DFT results

Within r2SCAN, infinite-layer SrCuO2 in P4/mmm (+1.6% biaxial strain in the (001) plane) is found to have a density of states within about 0.2 eV of the Fermi energy of 0.182 states/eV per atom, a mean carrier speed at the Fermi energy of 6.695 10⁵ m/s, a strain energy E_s of 7.451 meV/atom and a mean in-plane stress (negative in compression) of 5.499 GPa.
Within WC, Al4Cu in P-6m2, hexagonal is found to have a density of states within about 0.2 eV of the Fermi energy of 0.415 states/eV per atom.
Ga3Rh2Y in P6/mmm, hexagonal was studied in MS2, where its density of states within about 0.2 eV of the Fermi energy equals 0.544 states/eV per atom.
Cu2RuW in Amm2, orthorhombic was studied in PBEsol, where its density of states within about 0.2 eV of the Fermi energy equals 0.655 states/eV per atom, its Hill shear modulus equals 95.22 GPa, its E_Hill equals 253.4 GPa, its Hill-averaged Poisson ratio equals 0.330, its polycrystalline longitudinal sound velocity equals 5.346 km/s and its S-wave velocity of the polycrystalline material equals 2.690 km/s.
GaZn3Ca in I4mm, tetragonal (on the lattice of SrZn3Ga) was studied in r2SCAN, where its density of states within about 0.2 eV of the Fermi energy equals 0.388 states/eV per atom, its polarization-averaged intraband plasma energy equals 6.261 eV, its Drude plasma frequency for light polarized in the basal plane equals 6.008 eV, its Drude plasma frequency for light polarized along c equals 6.737 eV, its directionally averaged resistivity–mean free path product equals 11.56 10⁻¹⁶ Ω m² and its in-plane ρ_0 × λ (⊥ c) equals 11.63 10⁻¹⁶ Ω m².
AlAg4 in Cmmm, orthorhombic was studied in PBEsol, where its density of states within about 0.2 eV of the Fermi energy equals 0.296 states/eV per atom, its Hill shear modulus equals 20.64 GPa, its E_Hill equals 57.79 GPa, its polarization-averaged intraband plasma energy equals 7.488 eV, its directionally averaged resistivity–mean free path product equals 10.33 10⁻¹⁶ Ω m² and its Hill-averaged Poisson ratio equals 0.400.
Within PBEsol, Ag3Cu5 in Amm2, orthorhombic is found to have a density of states within about 0.2 eV of the Fermi energy of 0.328 states/eV per atom.
Al7MgBa2 in P-4m2, tetragonal was studied in HSE06 (remark: doubtful), where its density of states within about 0.2 eV of the Fermi energy equals 0.232 states/eV per atom.
L12 Fe3Ga in Pm-3m was studied in r²SCAN+rVV10, where its density of states within about 0.2 eV of the Fermi energy equals 0.385 states/eV per atom, its mean carrier speed at the Fermi energy equals 3.595 10⁵ m/s, its degree of spin polarisation around E_F equals -46.50 % and its largest local spin magnetic moment μ_spin equals 2.542 μB. In the lab, Fe3Ga (Fm-3m) shows an ordered moment of 2.5 μB (for Fe).
Within BEEF-vdW, NiRh2Sc in P4/mmm, tetragonal is found to have a density of states within about 0.2 eV of the Fermi energy of 1.186 states/eV per atom, a mean carrier speed at the Fermi energy of 3.092 10⁵ m/s, a Hill shear modulus of 71.80 GPa, an E_Hill of 187.9 GPa, a C11 of 230.2 GPa and a C12 of 119.0 GPa.
Bi3CdN in Pm-3m, cubic was studied in PBEsol, where its density of states within about 0.2 eV of the Fermi energy equals 0.565 states/eV per atom.
Within WC, CuCa in Cmcm, orthorhombic (on the lattice of SrCu) is found to have a density of states within about 0.2 eV of the Fermi energy of 0.564 states/eV per atom and a mean carrier speed at the Fermi energy of 5.405 10⁵ m/s.